WSSe (space group P-6m2) by HSE06@PBE -> computed energy band gap 1.32 eV; vs lab value: WSSe (P3m1): optical gap 1.84 eV (film, 1 layer, photoluminescence band centre)
KAgH2O2 (space group Pm) by PBE+D3(BJ) (remark: doubtful: it relaxed to a cell whose proportions differ from the given one's by over 8%) -> computed energy band gap 1.07 eV
A15 GaMo3, +1.5% [001] uniaxial strain by revPBE -> computed energy band gap 0.00 eV; vs lab value: unstrained GaMo3 (Pm-3n): band gap 0 eV (a metal, no gap)
Nb3WS7Se (space group P3m1), P = 6 GPa by GFN1-xTB (tight binding) -> computed energy band gap 0.00 eV
Mo3WTe8 (space group Pm), (001)-plane biaxial strain: +1.5% by DFT-r2SCAN -> computed energy band gap 0.00 eV
hexagonal LaCl3, P = 4 GPa by PBE0@PBE -> computed energy band gap 7.57 eV; vs lab value: LaCl3 (P63/m) at ambient pressure: band gap 7.0 eV
Al2PAs (space group P3m1) by GW (G₀W₀@PBE) -> computed energy band gap 2.02 eV
AgCu2Al (space group F-43m) by RPBE -> computed energy band gap 0.00 eV
GaIn6As7 (space group R3m), (0001)-plane biaxial strain: +0.5% by DFT (LDA) -> computed energy band gap 0.00 eV
Ga2InN3 (space group Imm2) by PBEsol+D3(BJ) -> computed energy band gap 0.79 eV
Al3P2As (space group P3m1) by DFT-HSE06 -> computed energy band gap 2.10 eV
4H-SnS2 (space group P63mc) by HSE06@PBE -> computed energy band gap 2.11 eV; vs lab value: band gap 2.22 eV (4-layer polytype, optical absorption)
CaF2 (space group P42/mnm), (001)-plane biaxial strain: +2.4% by HSE06@PBE -> computed energy band gap 8.87 eV; vs lab value: unstrained CaF2 (Fm-3m): band gap 11.92 eV
GeSi5 (space group P3m1) by GW (G₀W₀@PBEsol) -> computed energy band gap 1.02 eV
Bi3PO7 (space group P-1) by HSE06@PBE -> computed energy band gap 3.41 eV
cubic GaP by GW (G₀W₀@LDA) -> computed energy band gap 2.33 eV; vs lab value: band gap 2.26 eV (approximate)
FePt2Ni2 (space group Imm2) by DFT-PBE -> computed energy band gap 0.00 eV
Mg7ZnO8 (space group P2/m), +3% biaxial strain in the (010) plane by DFT-PBE -> computed energy band gap 3.15 eV
Al3BN4 (space group P-43m) by HSE06@PBE -> computed energy band gap 4.65 eV
ScIr (space group Pm-3m), on the lattice of LuIr by LAK -> computed energy band gap 0.00 eV
Ni3Pb2S2 (space group R-3m) by AM05+U -> computed energy band gap 0.00 eV
NbCrSe4, two-dimensional (2D) nanosheet, biaxial strain ε_∥ = +1.2% by DFT-HSE06 -> computed energy band gap 0.00 eV
Mg2GeO2Se2 (space group Cm) by HSE06@PBE -> computed energy band gap 1.62 eV
WNbS3Se (space group P3m1), -1% [11-20] uniaxial strain by PBE+D3(BJ) -> computed energy band gap 0.00 eV